DFT results

| Compound | Space group | System | Method | Remark | Volume [Å³/atom] | experimental value |
|---|---|---|---|---|---|---|
| Cu$_{4}$P$_{6}$N$_{12}$O | I-43m, No. 217 | - | PET-OMat-S (machine-learned potential) | - | 11.3 | - |
| ilmenite SnCdO$_{3}$ | - | - | WC | - | 13.2 | - |
| LaCu5 | F-43m | - | vdW-DF-cx | - | 15.0 | - |
| BiSn$_{2}$Zn$_{2}$AsSb$_{2}$ | P1, No. 1 | uniaxially strained by +1.2% along [001] | PBEsol | - | 30.3 | - |
| GaIn$_{5}$Sb$_{6}$ | P3m1, No. 156 | at 2 gigapascals | PBEsol | - | 32.0 | - |
| CdCuLuAs$_{2}$ | P3m1, No. 156 | - | r²SCAN | - | 21.5 | - |
| WNb$_{2}$TaC$_{4}$ | R3m, No. 160 | - | HSE06 | - | 10.8 | - |
| Al$_{2}$CuAgSe$_{4}$ | Amm2, No. 38 | - | PBEsol | doubtful: it relaxed to a cell whose proportions differ from the given one's by over 8% | 22.6 | - |
| Ta$_{3}$Hf$_{2}$Si$_{4}$ | P2$_{1}$/c, No. 14 | - | r²SCAN | - | 16.2 | - |
| LiScO$_{2}$ | P6$_{3}$/mmc, No. 194 | - | r²SCAN | - | 12.6 | - |
| PtSnSe$_{4}$ | Imma, No. 74 | - | r²SCAN | - | 25.6 | - |
| SrNaSbCl$_{6}$ | P312, No. 149 | - | MACE-MPA-0+D3(BJ) (machine-learned potential) | - | 29.2 | - |
| GaNi$_{9}$Sc$_{2}$ | P4/mmm, No. 123 | -1.2% (001) biaxial strain | HSE06 | doubtful: the cells may be in different spin or electronic states, so their differences needn't come from the stated change | 12.0 | - |
| InTl$_{2}$Br$_{4}$Cl | I4mm, No. 107 | - | HSE06 | doubtful: it relaxed to a cell whose proportions differ from the given one's by over 8% | 40.7 | - |
| V$_{2}$O$_{5}$ | I4/mmm, No. 139 | - | r²SCAN | - | 11.6 | V2O5 (Pmmn): volume = 12.91 Å³/atom (diffraction) |
| CuOF | Pna2$_{1}$, No. 33 | - | rVV10 | doubtful | 11.9 | - |